Compound	Symmetry	System	Theory	Remark	Result	observed
TaCoSe5	Cmcm	-	rev-vdW-DF2	-	electronic density of states near the Fermi level (within about 0.4 eV) 0.672 states/eV per atom	-
C1 Ge10 Si1	Cm	at 1 GPa	PBEsol	-	electronic density of states near the Fermi level (within about 0.4 eV) 0.115 states/eV per atom	-
hematophanite (Pb₄Fe₃O₈Cl)	-	at 3 GPa	r²SCAN	-	electronic density of states near the Fermi level (within about 0.4 eV) 0.172 states/eV per atom; spin polarization around the Fermi energy -62.39 %; maximum local spin moment 4.087 μ_B	Pb4Fe3O8Cl (P4/mmm) at ambient pressure: ordered moment = 3.94 μB (for Fe, 10 K, neutron powder diffraction)
Co2 Ge1 Ni2 Si1	P4/mmm	-	TASK	-	electronic density of states near the Fermi level (within about 0.4 eV) 0.772 states/eV per atom	-
Al4 Co2 Pt1	R3̄m	ordered R3̄m structure with 50% unlike-atom pairs	r²SCAN	-	electronic density of states near the Fermi level (within about 0.4 eV) 0.444 states/eV per atom; relative energy taking the R3̄m atomic ordering with 100% unlike-species pairs as zero -63.54 meV per atom	-
Co7 Ru2 Y3	R3̄m	-	r²SCAN	-	electronic density of states near the Fermi level (within about 0.4 eV) 0.817 states/eV per atom; spin polarization around the Fermi energy -44.67 %; maximum local spin moment 1.801 μ_B	-
Au2 Co1 In1	Pmmm	-	r²SCAN	doubtful: it relaxed to a cell whose proportions differ from the given one's by over 8%	electronic density of states near the Fermi level (within about 0.4 eV) 0.382 states/eV per atom; isotropic shear modulus μ (Hill approximation) 27.40 GPa; modulus of elasticity (Hill average) 76.62 GPa; maximum phonon frequency at Γ (simulation cell) 160.0 1/cm; maximum local spin moment 1.938 μ_B; m_L (most magnetic element) 0.067 μ_B	-
Co8 Fe1 Pt3	P2/m	-	PBEsol	-	electronic density of states near the Fermi level (within about 0.4 eV) 1.135 states/eV per atom; spin polarization around the Fermi energy -54.08 %; maximum local spin moment 2.722 μ_B	-
Si3GeSn2	P3m1	-2% biaxial strain in the (0001) plane	r²SCAN	-	electronic density of states near the Fermi level (within about 0.4 eV) 0.159 states/eV per atom; E_strain 10.08 meV per atom; ⟨σ_∥⟩ (tension positive) -3.274 GPa	-
Bi1 In1 Sb2 Te6	C2	ordered C2 structure with 54% unlike-atom pairs	TM	-	electronic density of states near the Fermi level (within about 0.4 eV) 0.446 states/eV per atom	-
O4 Ti1 V1	Pmc2₁	(001)-plane biaxial strain: +1.5%, cell clamped out of plane	BLYP	-	electronic density of states near the Fermi level (within about 0.4 eV) 0.211 states/eV per atom; spin polarization around the Fermi energy 77.88 %; maximum local spin moment 0.990 μ_B	-
Pb1 Y1 Zn1	P6₃/mmc	-1.5% isotropic strain within the (112̄0) plane	PBEsol	-	electronic density of states near the Fermi level (within about 0.4 eV) 0.203 states/eV per atom; E_strain 4.078 meV per atom; ⟨σ_∥⟩ (tension positive) -1.915 GPa	-
Nb1 O12 P6	R3̄	-1.2% isotropic strain within the (0001) plane	r2SCAN+D3(BJ)	-	electronic density of states near the Fermi level (within about 0.4 eV) 0.269 states/eV per atom; E_strain 1.045 meV per atom; ⟨σ_∥⟩ (tension positive) -0.576 GPa	-
Ga1 In1 Se2	Imma	-	r²SCAN	-	electronic density of states near the Fermi level (within about 0.4 eV) 0.334 states/eV per atom; energy per atom referenced to the P4/mmm atomic arrangement -7.435 meV per atom	-
N2 Sc3 Y1	P6₃/mmc	at 6 GPa	r²SCAN	-	electronic density of states near the Fermi level (within about 0.4 eV) 0.683 states/eV per atom	-
C₂₆H₁₂Br₄FeO₂S₁₂	C2/c	+1% isotropic strain within the (001) plane	r2SCAN+D3(BJ)	-	electronic density of states near the Fermi level (within about 0.4 eV) 0.082 states/eV per atom; spin polarization around the Fermi energy -25.88 %; maximum local spin moment 3.845 μ_B	-
Cr2 Fe1 O8 Sr1	P3̄m1	+1% uniaxial deformation along [112̄0]	mTASK	-	electronic density of states near the Fermi level (within about 0.4 eV) 0.264 states/eV per atom; spin polarization around the Fermi energy -99.96 %; maximum local spin moment 4.129 μ_B	-
MnAgCu2	R-3m	at 5 GPa	PBEsol	-	electronic density of states near the Fermi level (within about 0.4 eV) 0.433 states/eV per atom; maximum local spin moment 3.608 μ_B	-
Ag2Cu2O3	I41/amd	at 6 GPa	WC	doubtful	electronic density of states near the Fermi level (within about 0.4 eV) 0.433 states/eV per atom; maximum local spin moment 0.086 μ_B	-
C2 Pb1 Ta1	P3m1	-	r2SCAN+rVV10	-	electronic density of states near the Fermi level (within about 0.4 eV) 0.315 states/eV per atom	-
Cd3 Se4 Sn1	P2/c	-	PBEsol	-	electronic density of states near the Fermi level (within about 0.4 eV) 0.106 states/eV per atom; energy per atom referenced to the I4/mmm atomic arrangement -10.27 meV per atom	-
Hf2 Nb1 S8 Sn1	P2/m	+2% uniaxial deformation along [001]	LDA	-	electronic density of states near the Fermi level (within about 0.4 eV) 0.274 states/eV per atom	-
Fe4SiGe3	Cm	spins ferromagnetic	rMS-RPBEl	-	electronic density of states near the Fermi level (within about 0.4 eV) 0.567 states/eV per atom; spin polarization around the Fermi energy -32.25 %; maximum local spin moment 1.713 μ_B	-
SrPdIn3Ga	Cm	-1% uniaxial strain along [010]	PBEsol	-	electronic density of states near the Fermi level (within about 0.4 eV) 0.383 states/eV per atom; E_strain 0.629 meV per atom; longitudinal stress in uniaxial tension (+) or compression (−) -0.807 GPa	-
Sc6Zn6SnPb2	C2/m	at 9 GPa	TM	-	electronic density of states near the Fermi level (within about 0.4 eV) 0.694 states/eV per atom	-
Mo1 Nb2 S8 Ta1	Pmm2	-	LDA+SOC	-	electronic density of states near the Fermi level (within about 0.4 eV) 0.587 states/eV per atom	-
Au1 Ni9 Pb2	P4/mmm	-	r²SCAN	-	electronic density of states near the Fermi level (within about 0.4 eV) 1.003 states/eV per atom; spin polarization around the Fermi energy -47.38 %; maximum local spin moment 0.686 μ_B	-
Sb6 Sc1 Y5	C2/m	-	r²SCAN	-	electronic density of states near the Fermi level (within about 0.4 eV) 0.129 states/eV per atom	-
L21 GdAg₂In	-	-	r²SCAN	-	electronic density of states near the Fermi level (within about 0.4 eV) 0.361 states/eV per atom; spin polarization around the Fermi energy -17.47 %; maximum local spin moment 6.862 μ_B	-
Cs2 H5 Ni1	P4/mmm	-	rMS-RPBEl	-	electronic density of states near the Fermi level (within about 0.4 eV) 0.074 states/eV per atom	-
Mo1 Ta3 W2	Cmmm	(100)-plane biaxial strain: +1%, cell clamped out of plane	PBEsol	-	electronic density of states near the Fermi level (within about 0.4 eV) 0.770 states/eV per atom; ⟨σ_∥⟩ (tension positive) 5.328 GPa	-
S3 Sr1 Y2	P3̄m1	ordered P3̄m1 structure with 33% unlike-atom pairs	PBEsol	-	electronic density of states near the Fermi level (within about 0.4 eV) 0.333 states/eV per atom	-